Task: estimate the PBEsol result for InAg₃ [P6̄m2, no. 187] (constrained to the Ag₃Al lattice).
Answer: density of electronic states g(E) within roughly 0.2 eV on either side of the Fermi level 0.210 states/eV per atom and ⟨vF⟩ 11.60 10⁵ m/s

Task: estimate the LAK result for Ru₆ZrP₄ [P6̄m2, no. 187].
Answer: density of electronic states g(E) within roughly 0.4 eV on either side of the Fermi level 0.355 states/eV per atom

Q: What does r²SCAN give for K3CuAg2C6 [C2/m]?
A: The mass per unit volume is 2.774 g/cm3, the avg. NN distance rNN is 1.873 Å, the cell length a is 11.96 Å, the b-axis lattice constant is 6.016 Å, the unit-cell edge length c is 7.929 Å and the lattice angle β of the conventional cell is 100.4 degrees.

Q: What does HSE06+BSE give for Mg2OS [Pmmn]?
A: The n(589 nm) with excitonic effects is 2.287.

Task: estimate the HSE06 result for Pb₂Ge₃C [Cm, no. 8].
Answer: ΔHf 0.62 eV/atom

Task: estimate the r2SCAN+rVV10 result for Hf₂ZrSSe₅ [P3m1, no. 156] (at 1.5 GPa).
Answer: volume per atom 23.9 Å³/atom

Task: estimate the r2SCAN+D3(BJ)-ATM result for cubic AlP.
Answer: one-third of the trace of the high-frequency dielectric tensor 7.315, directionally averaged long-wavelength refractive index 2.705 and optical birefringence (extraordinary minus ordinary) 0.000
As measured, it has an electronic permittivity of 7.5 (sphalerite, derived from refractive index measurements) and a refractive index of 2.97 (at the band-gap photon energy).

Task: estimate the r²SCAN result for Fe2O5 [C2/m] (remark: not the ground state; doubtful).
Answer: ΔHf -0.96 eV/atom

Task: estimate the HSE06 result for Al₆RhNi₃Nb₂ [I4mm, no. 107] (at 5 GPa).
Answer: calculated band-gap energy 0.00 eV

Task: estimate the PBEsol result for Y3GeTe2 [C2/m].
Answer: volume per atom 27.0 Å³/atom

Task: estimate the r²SCAN result for TiO2-II [Pbcn] (-0.5% biaxial strain in the (001) plane).
Answer: calculated minimum vertical band gap 3.066 eV
When unstrained TiO2 (anatase, I41/amd) is measured, the smallest direct gap is 3.98 eV (experiment quoted from earlier work).

Task: estimate the rev-vdW-DF2 result for PdNiTcSe₆ [P312, no. 149].
Answer: calculated band-gap energy 0.00 eV